When tantalum arsenide (TaAs) in I4_1md, tetragonal is calculated with DFT-LDA, the volume is 17 Å^3/atom.

We ran PET-MAD-S 1.6+D3(BJ) (machine-learned potential) on Ga2AlSb3 in C222, orthorhombic and found that its direction-averaged lattice contribution to the thermal conductivity at room temperature is 36.20 W m-1 K-1 and its isotopically pure lattice thermal conductivity κ_pure at room temperature, averaged over x, y and z is 36.88 W m-1 K-1.

When Cs2LiInF6 in P-3m1, trigonal is calculated with optB88-vdW, the electron band mass is 0.66 m0.

We ran HSE on Ge3Si in P3m1, trigonal (biaxially strained by +2% in the (0001) plane, cell otherwise fixed) and found that its computed energy gap is 0.3 eV.

We ran r2SCAN+rVV10 on tungsten oxytetrachloride (WOCl4) in I4, tetragonal and found that its frequency of the lowest Γ-point optical mode (negative values denote imaginary frequencies) is 85.29 cm^-1.

When TaW3Rh2 in Cmmm, orthorhombic is calculated with PET-OMat-S (machine-learned potential), the Hill shear modulus is 69.03 GPa, the E_VRH is 190.4 GPa, the isotropic Poisson ratio (VRH) is 0.379, the longitudinal wave speed c_L in a polycrystal is 4.637 km/s, the transverse wave speed c_T in a polycrystalline solid is 2.045 km/s and the θ_D from elastic constants is 274.3 K.

When nickel selenide (NiSe) in R-3m, rhombohedral (cell parameters taken from NiTe) is calculated with HSEsol, the computed energy gap is 0.0 eV.

When RbCdGaBr6 in P312, trigonal is calculated with r2SCAN-L, the ΔE_f is -1.2 eV atom⁻¹.

We ran vdW-DF2 on CsKRb2Mg4As4 in I4mm, tetragonal and found that its volume is 31 Å^3/atom.

When Sc2Ni2Ga in Immm, orthorhombic (cell parameters taken from Sc2Ni2Si) is calculated with vdW-DF2, the computed energy gap is 0.0 eV.

We ran DFT-LDA on Zn3AsClI2 in Pm, monoclinic (remark: doubtful) and found that its average ε_∞ is 6.112 and its long-wavelength index of refraction (isotropic average) is 2.472.

When Ag2HfBr4Cl2 in C2/m is calculated with rVV10, the volume is 28 Å^3/atom.

We ran r2SCAN+rVV10 on NiAu2F8 in C2/m, monoclinic and found that its net spin moment is 0.2 μB/atom.

When VFe2ZnN in P4/mmm, tetragonal is calculated with GGA-PBEsol (remark: not the ground state), the ΔE_f is -0.3 eV atom⁻¹.

When Au2GeSTe2 in P3m1, trigonal (cell parameters taken from In2GeSTe2) is calculated with M06-SX (remark: doubtful: a control may not isolate what it is meant to, or may not be quite as described), the density of states within about 0.2 eV of the Fermi energy is 0.370 states/eV per atom.

When CdHg3Se4 in Pm-3m is calculated with mBEEF, the density of states within about 0.4 eV of the Fermi energy is 0.367 states/eV per atom.

We ran r²SCAN on Zr3TiTe8 in R-3m, rhombohedral (remark: doubtful) and found that its density of states within about 0.4 eV of the Fermi energy is 0.293 states/eV per atom.

We ran DFT-LDA on NaGaS2 in P-3m1, trigonal and found that its volume is 18 Å^3/atom.

When SiSn in R-3m, rhombohedral (+1% axial strain in the [0001] direction) is calculated with MACE-MPA-0 (machine-learned potential), the strain energy per atom is 0.696 meV atom⁻¹ and the uniaxial normal stress (compression negative) is 0.824 GPa.

When Bi3AsTe6 in R3m, rhombohedral is calculated with GFN1-xTB (tight binding), the volume is 29 Å^3/atom.

When Sr2Cu2In in Immm, orthorhombic is calculated with r²SCAN, the B_0 is 42 GPa.

When CsScBiH in P3m1, trigonal is calculated with GGA-PBEsol, the B_0 is 19 GPa.

When TaMoW6 in Cmmm, orthorhombic is calculated with PET-OMat-S (machine-learned potential), the Hill shear modulus is 120.1 GPa, the E_VRH is 314.7 GPa, the isotropic Poisson ratio (VRH) is 0.310, the longitudinal wave speed c_L in a polycrystal is 4.987 km/s, the transverse wave speed c_T in a polycrystalline solid is 2.617 km/s and the θ_D from elastic constants is 343.4 K.

We ran PET-OMAD-S (machine-learned potential) on Cd2ZnS2Te in P3m1, trigonal and found that its B_0 is 54 GPa.

We ran DD-r2SCANH on InAl3PAs3 in Pmm2, orthorhombic (-1% axial strain in the [010] direction) and found that its computed E_g (direct) is 2.227 eV.

We ran HSE on NbTiSi in I4/mmm, tetragonal (cell parameters taken from ZrTiSi) and found that its frequency of the lowest Γ-point optical mode (negative values denote imaginary frequencies) is 98.18 cm^-1.

We ran optB88-vdW on Hg4SSeTe2 in I-42m and found that its volume is 32 Å^3/atom.

We ran DD-RSH-CAM on BaV2PdO8 in P-3 and found that its computed E_g (direct) is 4.588 eV.

When Ba3Al2Zn in P4/mmm is calculated with GGA-PBEsol, the density of states within about 0.2 eV of the Fermi energy is 0.791 states/eV per atom, the unscreened plasma energy averaged over polarisation directions is 3.985 eV, the Drude ħω_p (ab-plane component) is 4.156 eV, the c-axis Drude plasma frequency is 3.618 eV, the (ρλ)_avg over directions is 16.83 10⁻¹⁶ Ω m² and the product of resistivity and electron mean free path in the ab plane is 15.02 10⁻¹⁶ Ω m².

When LiTaIrAl in F-43m, cubic (under biaxial strain of +1.5% in the (001) plane) is calculated with GGA-PBEsol (remark: doubtful), the average ε_∞ is 21.05 and the long-wavelength index of refraction (isotropic average) is 4.588.

We ran GGA-PBEsol on rutile-type iridium oxide (-1% axial strain in the [100] direction) and found that its volume is 10 Å^3/atom. Experimentally, unstrained IrO2 (P42/mnm) has a volume of 10.68 Å³/atom (diffraction).

When SnZnSe2 in Pmmn, orthorhombic is calculated with rVV10 (remark: doubtful), the extinction coefficient κ (λ = 589 nm) is 2.530.